We ran PET-OMAD-S (machine-learned potential) on tetragonal Ba2Li3Se2Te2 (#139) and found that its ΔHf is -1.22 eV/atom.
When Ta4AlW5 (P4/mmm) (+1.2% biaxial strain in the (100) plane) is calculated with DFT-r2SCAN, the cell length c is 15.57 Å, the density ρ is 16.59 g/cm³, the ⟨dNN⟩ is 2.778 Å, the shortest Al nearest-neighbour distance is 2.694 Å, the longest Al–X distance (X = first-shell neighbor) is 3.317 Å and the (100) out-of-plane strain is -1.242 %.
We ran DFT-r2SCAN on trigonal In3GaPAs3 (#156) (-1.5% (0001) biaxial strain) and found that its cell length a is 4.132 Å, its cell length c is 13.94 Å, its density ρ is 5.397 g/cm³, its ⟨dNN⟩ is 2.529 Å, its shortest P nearest-neighbour distance is 2.542 Å and its longest P–X distance (X = first-shell neighbor) is 2.552 Å.
When Y3MoO6 (R-3) (+3% biaxial strain in the (10-10) plane) is calculated with DFT-PBEsol (remark: doubtful: a missing or small moment may come from starting with too little spin, or none), the mean atomic volume is 13.3 Å3/atom.
When orthorhombic Ag5Cu3 intermetallic (#38) (under uniaxial strain of +1.6% in the [010] direction, other dimensions fixed) is calculated with DFT-PBEsol (remark: doubtful), the strain energy per atom is 1.988 meV atom⁻¹.
We ran DFT-HSE06 on orthorhombic lead tin sulfide Pb5Sn2S7 (#71) (in the Pb5Sn2Se7 lattice) and found that its calculated bandgap is 0.79 eV.
We ran DFT (LDA) on hexagonal yttrium iron antimonide Y6FeSb2 (#189) and found that its electronic density of states near the Fermi level (within about 0.2 eV) is 1.052 states/eV per atom and its largest single-site spin moment (m_max) is 0.000 μB.
We ran AM05 on cubic calcium oxide CaO (#221) (4 GPa) and found that its harmonic average of the effective mass of holes over crystal directions is 0.688 m0.
We ran DFT-HSE06 on monoclinic cadmium aluminum gallium sulfide Cd2Al3GaS8 (#5) and found that its calculated minimum direct band gap is 3.845 eV and its harmonic average of the effective mass of holes over crystal directions is 0.841 m0.
We ran rVV10 on monoclinic C10H10Cl4N2Pt (#12) (2 GPa) and found that its lowest zone-center optical phonon frequency (negative if imaginary) is 56.86 cm⁻¹.
We ran SevenNet-0 (machine-learned potential) on triclinic indium aluminum gallium selenide In2AlGaSe6 (#1) (uniaxially strained by +0.75% along [001]) and found that its mean atomic volume is 28.5 Å3/atom.
When cubic cadmium magnesium oxide Cd3MgO (#221) is calculated with DFT-PBEsol, the ΔHf is -0.11 eV/atom.
We ran MACE-MPA-0 (machine-learned potential) on orthorhombic sodium nickel oxide Na2NiO2 (#71) (-1.5% (100) biaxial strain) and found that its mean atomic volume is 13.0 Å3/atom. In experiments on unstrained Na2NiO2 (Cmc21), the volume is 11.84 Å³/atom (diffraction).
We ran SCAN+rVV10 on tetragonal Sr4PBiSe (#107) and found that its ΔHf is -1.19 eV/atom.
When monoclinic scandium hafnium vanadium carbide ScHf2VC4 (#10) is calculated with DFT-r2SCAN, the mean atomic volume is 11.5 Å3/atom.
We ran DFT-r2SCAN on tetragonal neptunium nickel germanide NpNi2Ge2 (#123) (uniaxially strained by +1.5% along [001]) and found that its mean atomic volume is 16.2 Å3/atom.
We ran TM on monoclinic TiHf2S5Se (#8) (remark: doubtful: it includes the strain energy of another functional's geometry) and found that its ΔHf is -1.53 eV/atom.
When orthorhombic Zn2OCl2 (#70) (uniaxially strained by +1.5% along [001]) is calculated with DFT-PBEsol, the mean atomic volume is 16.6 Å3/atom.
When trigonal strontium nickel niobium oxide Sr3NiNb2O9 (#164) is calculated with DFT-PBEsol, the net spin moment is 0.13 μB per atom.
We ran DFT-r2SCAN on orthorhombic SnAl2GeP4 (#38) (Amm2-type order, 100% pairs of dissimilar atoms) and found that its mean atomic volume is 21.2 Å3/atom.
We ran DFT-r2SCAN on Os2Ir (C2/m) and found that its mean atomic volume is 14.1 Å3/atom.
We ran DFT (LDA) on tetragonal cesium barium phosphide CsBaP (#129) and found that its calculated minimum direct band gap is 0.925 eV.
When hexagonal Y3Sc3RhPbSi (#174) (-1.2% (0001) biaxial strain) is calculated with DFT-r2SCAN, the calculated bandgap is 0.00 eV.
When rhombohedral chromium nickel fluoride CrNiF6 (#148) (-3% (0001) biaxial strain) is calculated with DFT-HSE06, the cell length a is 4.920 Å, the cell length c is 13.43 Å, the density ρ is 3.977 g/cm³, the ⟨dNN⟩ is 1.839 Å, the shortest F nearest-neighbour distance is 1.816 Å and the longest F–X distance (X = first-shell neighbor) is 2.001 Å.
We ran GW (G0W0 from PBE) on Bi2Se2Te (R3m) (+2% biaxial strain in the (0001) plane) and found that its calculated bandgap is 0.53 eV. Measurements on unstrained Bi2Se2Te (alloy, R-3m) find a band gap of 0.25 eV (ARPES at 10-80 K).
When trigonal vanadium platinum silicide VPt4Si5 (#156) (+0.8% (0001) biaxial strain) is calculated with r2SCAN+SOC, the electronic density of states near the Fermi level (within about 0.2 eV) is 0.339 states/eV per atom, the strain energy per atom is 1.971 meV atom⁻¹ and the avg. in-plane stress (+ = tension) is 2.497 GPa.
We ran DFT-PBEsol on FeSi (P6/mmm) and found that its electronic density of states near the Fermi level (within about 0.2 eV) is 0.714 states/eV per atom, its spin polarization near EF is -62.59 %, its largest single-site spin moment (m_max) is 1.142 μB, its magneto-crystalline anisotropy energy per atom (positive values indicate an easy axis) is 0.061 meV atom⁻¹, its E_MCA/V (easy axis positive) is 0.780 MJ/m³ and its orbital moment m_orb of the most strongly magnetic element is 0.039 μB.
We ran DFT-PBEsol on L12 Ni3Sn (uniaxially strained by -1.2% along [001]) (remark: doubtful: the average over energy may be far from the value at the Fermi level itself, and can even change the other way) and found that its electronic density of states near the Fermi level (within about 0.2 eV) is 0.691 states/eV per atom.
When CdHgZn2Te2Se2 (P1) (on the lattice of MgHgZn2Te2Se2) is calculated with DFT-HSE06, the electron effective mass is 0.09 m0.
When Sr4Bi2O (I4mm) is calculated with r2SCAN0, the calculated bandgap is 2.39 eV.
We ran DFT-HSE06 on CaFeOSe (P21) and found that its net spin moment is 0.00 μB per atom.
We ran DFT-PBEsol on rhombohedral Hg4AgCuAl2 intermetallic (#166) and found that its ΔHf is 0.13 eV/atom.